Simulation summary

Sr2NbTiO6 (space group I4/m, tetragonal) | GGA-PBE | volume: 12.9 Å³/atom
In2Ga2P3Sb (space group Pm, monoclinic) | GGA-PBE | volume: 25.7 Å³/atom
PbNi2O3 (space group Cmmm, orthorhombic), external pressure of 2 GPa | r²SCAN | longest distance from Ni to its first shell of neighbours: 1.888 Å | change in volume: -2.103 %
Al4PAs2Sb (space group Amm2, orthorhombic) | GGA-PBE | energy of formation: -0.39 eV/atom
2H-WS2 (space group P6_3/mmc, hexagonal) | DFT-LDA | calculated band gap: 0.93 eV; vs measured: band gap 1.35 eV (indirect)
Ge3SiO8 (space group Immm, orthorhombic) | DFT-LDA | mean electron mass: 0.31 m_e
CuGaO2 (space group R3m, rhombohedral), +2.25% strain applied along the [11-20] axis | GGA-PBEsol | density of states within about 0.2 eV of the Fermi level: 0.341 states/eV per atom | energy relative to the unstrained cell: 1.342 meV/atom | uniaxial stress, positive in tension: 1.790 GPa
SnPb3Te4 (space group Pm-3m, cubic) | GGA-PBEsol | lowest optical phonon at the zone centre (negative if imaginary): 14.85 cm⁻¹
Ta2TiVC4 (space group C2/m, monoclinic), +2.4% strain along [010], no Poisson relaxation | PET-OMAD-S (machine-learned potential) | energy relative to the unstrained cell: 8.408 meV/atom | uniaxial stress, positive in tension: 10.96 GPa
1T-RhTe2 (space group P-3m1, trigonal) | WC | density of states within about 0.2 eV of the Fermi level: 0.537 states/eV per atom
GeSi5N8 (space group Pm, monoclinic), (001) plane strained biaxially by -3% | GFN1-xTB (tight binding) | calculated smallest direct gap: 4.153 eV
YAl3N4 (space group Pm-3m, cubic) | GGA-PBEsol | hole mass (harmonic mean over directions): 0.410 m_e
Al2CS (space group P3m1, trigonal), (11-20)-plane biaxial strain: -2.4%, cell clamped out of plane | PBEsol+D3 | energy relative to the unstrained cell: 14.44 meV/atom | mean in-plane stress, positive in tension: -6.681 GPa
MgFeF4 (space group Cmmm, orthorhombic) | PET-OMat-S (machine-learned potential) | bulk modulus: 92 GPa
Fe3Sn (space group Fm-3m) | r²SCAN | volume: 13.7 Å³/atom; vs measured: Fe3Sn (P63/mmc): volume 13.98 Å³/atom (diffraction)
FeCuBC (space group Amm2, orthorhombic) | GGA-PBEsol (remark: not the ground state) | net moment: 0.27 μB/atom